First-principles data

| Formula | Space group | System | Theory | Remark | Volume [Å³/atom] | experimental value |
|---|---|---|---|---|---|---|
| As₂CdHfO₈ | I4̄m2 | -0.8% (001) biaxial strain | CHGNet 0.3.0 (machine-learned potential) | - | 12.5 | - |
| α-cristobalite SiO2 | P41212 | +1.5% biaxial strain in the (001) plane | PET-OMAD-S (machine-learned potential) | - | 15.4 | unstrained SiO2 (P41212): volume 14.40 Å³/atom (338 K, diffraction) |
| CrMoO₆Sr₂ | Fm3̄m | - | r2SCAN | - | 11.9 | - |
| Ba₄O₁₀PtTi₂ | Cmce | under uniaxial strain of +2% in the [010] direction | PET-MAD-S 1.6 (machine-learned potential) | - | 15.1 | unstrained Ba4O10PtTi2 (Cmce): volume 14.81 Å³/atom (diffraction) |
| CsF₃Tl | Fm3̄m | -1% (001) biaxial strain | PET-MAD-S 1.6 (machine-learned potential) | - | 21.5 | - |
| Pb2FeI6 | Fm-3m | - | LDA | - | 30.2 | - |
| CsCl-type RuZr | - | under an applied pressure of 3 GPa | MACE-MPA-0 (machine-learned potential) | - | 17.3 | RuZr (Pm-3m) at ambient pressure: volume 17.21 Å³/atom (diffraction) |
| MoS₂Se₂Ta | P6̄m2 | under uniaxial strain of +1.5% in the [11̄00] direction | PBE+D3(BJ) | - | 19.4 | - |
| ordered GeS₀.₁₂₅Se₀.₈₇₅ | Pm | - | LDA | - | 21.5 | - |
| GaS | P6̄m2 | - | PBE+D3(BJ) | - | 21.4 | GaS (P63/mmc): volume 21.57 Å³/atom (diffraction) |
| ordered Ba₀.₅Sr₀.₅ZrO₃ | Pmm2 | - | PET-MAD-S 1.6+D3(BJ) (machine-learned potential) | doubtful: the cell's symmetry or starting geometry may have kept it from a lower structure | 14.4 | - |
| Li₄O₄W | I4/m | under uniaxial strain of -1.5% in the [100] direction | PET-OMat-S (machine-learned potential) | - | 10.7 | - |
| GdLaO₂S | P3m1 | - | PBE | - | 18.6 | - |
| ordered Na₀.₅Li₀.₅I₃O₈ | P4̄ | under an applied pressure of 5 GPa | PBE | - | 13.8 | - |
| Zn5Se2Te3 | I-4m2 | - | AM05+U | - | 25.2 | - |
| B20 NiSi | P213 | - | optB86b-vdW | - | 11.4 | NiSi (Pnma): volume 12.09 Å³/atom (diffraction) |